Calculated properties

Task: estimate the optB88-vdW result for Ti2CS MAX phase.
Answer: C33 356 GPa, C44 159 GPa and C66 118 GPa

Q: What does LDA give for cyanospinel K2Zn(CN)4?
A: The effective isotropic shear modulus μ is 4.16 GPa, the Young's modulus (isotropic average) is 11.8 GPa, the polycrystalline Poisson's ratio ν is 0.416, the C11 is 31.7 GPa, the C12 is 19.1 GPa and the C13 is 19.1 GPa.

Q: What does r2SCAN0 give for Heusler Pd2HfGa?
A: The E_f is -0.89 eV per atom.

Q: What does HSE06+D3 give for Ba2YInSe5 (No. 36)?
A: The E_f is -1.94 eV per atom.

Q: What does r2SCAN+U give for Gd-211 (BaGd2CuO5) (remark: in its own antiferromagnetic order)?
A: The magnetization M is 0.00 μB per atom.

Task: estimate the HSE06 result for α-USi2.
Answer: μ_spin(U) 2.33 Bohr magnetons

Task: estimate the BLYP result for LuCo3B2 (No. 191).
Answer: cell volume per atom 11.0 Å^3/atom
In experiments on LuCo3B2 (P6/mmm), the volume is 10.77 Å³/atom (diffraction).

Task: estimate the PBE result for defect chalcopyrite HgGa2S4.
Answer: calculated minimum direct energy gap 1.55 eV
In experiments on it, the smallest direct gap is 2.84 eV.

Q: What does PBE+U give for orthoferrite YbFeO3 (Pnma)?
A: The E_f is -2.44 eV per atom.

Task: estimate the LC-ωPBE result for ZrW2O8 (P213) (on the r2SCAN structure).
Answer: calculated energy band gap 10.74 eV
Experimentally, ZrW2O8 (P213) has a band gap of 4.0 eV (powder).

Task: estimate the r2SCAN result for Mg2GeSe4 (No. 62).
Answer: cohesive energy E_coh 3.48 eV per atom

Task: estimate the r2SCAN0 result for weissbergite (TlSbS2) (remark: of the electrons alone, at long wavelengths).
Answer: index of refraction (n) 2.68 and birefringence magnitude 0.544

Q: What does BLYP give for beta-brass (CuZn)?
A: The lattice parameter a is 3.029 angstrom.
Measurements on CuZn (Pm-3m) find a = 2.94 Å (β', B2, phase below 450 °C).

Q: What does PBE+D3 give for paraguanajuatite (Bi2Se3)?
A: The C33 is 42.8 GPa, the C44 is 26.8 GPa and the C66 is 31.2 GPa.

Q: What does PET-OMATPES (a learned potential that was trained on r2SCAN), at its own relaxed structure and not DFT's give for AlB2-type CrB2?
A: The cell volume per atom is 7.9 Å^3/atom.
Measurements on it find a volume of 7.82 Å³/atom (diffraction).

Task: estimate the BLYP result for SbAs (No. 160) (remark: it relaxed far from the starting structure).
Answer: lattice parameter a 3.983 angstrom and lattice parameter c 31.740 angstrom
When SbAs (R3m) is measured, a = 4.066, c = 10.889 Å (single crystal, 295 K, single-crystal X-ray diffraction).

Task: estimate the HSE06 result for B2 HfCo.
Answer: lattice parameter a 3.207 angstrom
As measured, it has a = 3.165 Å (primitive cubic, powder, mechanically alloyed).

Q: What does vdW-DF3-opt2 give for YCd4O(BO3)3 (No. 8)?
A: The calculated minimum direct energy gap is 2.18 eV.

Task: estimate the OFR2 result for spinel MnCr2S4 (No. 227).
Answer: magnetization M 0.14 μB per atom
In experiments on it, the saturation moment per atom is 0.171 μB (spinel, canted Yafet-Kittel spin structure).

Task: estimate the HSE06+D3 result for Re3B (No. 63) (remark: from a calculation that gave no moduli).
Answer: C11 688 GPa, C12 310 GPa, C13 318 GPa, C33 660 GPa, C44 -30.9 GPa and C66 281 GPa

Task: estimate the r2SCAN result for Gd(NO3)(OH)2 (No. 4).
Answer: μ_spin(Gd) 6.89 Bohr magnetons

Task: estimate the B3LYP result for NdAlO3 (No. 167).
Answer: E_f -3.56 eV per atom
Experiment gives it a formation enthalpy of -1794.1 kJ/mol (perovskite, 298 K).

Q: What does BLYP give for BaTi5O11 (No. 14)?
A: The static k value is 69.2.
When it is measured, the static permittivity is 41 (ceramic, microwave frequency, hot pressed at 1050 C).

Task: estimate the HSEsol result for AlB2-type MgB2.
Answer: incompressibility 156 GPa
In the lab, MgB2 (P6/mmm) shows a bulk modulus of 143.9 GPa (ceramic, resonant ultrasound spectroscopy).